Computed values

HSE run on V₂CrFe in C2, #5 finished: volume = 12 Å³/atom
HSE run on Fe₄CoNiB₄ in C2/m, #12 finished: volume = 9 Å³/atom
HSE run on D019 Ni₃Sn, biaxially strained by -1.6% in the (101̄0) plane finished: volume = 12 Å³/atom [expt.: unstrained Ni3Sn (P63/mmc): volume 12.89 Å³/atom (diffraction)]
PET-OMAD-S (machine-learned potential) run on Cd₇STe₆ in R3̄m, #166 finished: volume = 26 Å³/atom
MACE-MPA-0 (machine-learned potential) run on Zn₃TeS₂ in I2₁2₁2₁, #24, biaxially strained by +2% in the (001) plane finished: volume = 21 Å³/atom
WC run on WPtAgAl in F4̄3m, #216 finished: volume = 15 Å³/atom
GGA-PBEsol run on LuTaS₄ in P2/c, #13 finished: volume = 20 Å³/atom
HSE run on Ga2AlN3 in P63mc finished: volume = 11 Å³/atom
GGA-PBEsol run on ordered Cd₀.₇₅Zn₀.₂₅Te in Amm2, #38, uniaxial [100] strain of +1.5% finished: volume = 33 Å³/atom
r²SCAN run on BaAl₂O₄ (barium aluminate) in C2, #5 (remark: doubtful) finished: volume = 15 Å³/atom [expt.: BaAl2O4 (P6322): volume 14.88 Å³/atom (diffraction)]
AM05 run on Mn₃Pt in Pm3̄m, #221, biaxially strained by +1% in the (110) plane finished: volume = 12 Å³/atom
WC run on Nb₂MoRu in Fm3̄m, #225 finished: volume = 16 Å³/atom
HSEsol run on Cd₂Mg₃S₃Se₂ in Imm2, #44 finished: volume = 25 Å³/atom
HSE12 run on Ta₃Au₂ in I4/mmm, #139 finished: volume = 18 Å³/atom
GGA-PBEsol run on In₃P₂As in P3̄m1, #164, uniaxial [0001] strain of -1% finished: volume = 21 Å³/atom
r²SCAN run on MgGa₂Se₂Te₂ in C2, #5, biaxially strained by +1% in the (100) plane finished: volume = 29 Å³/atom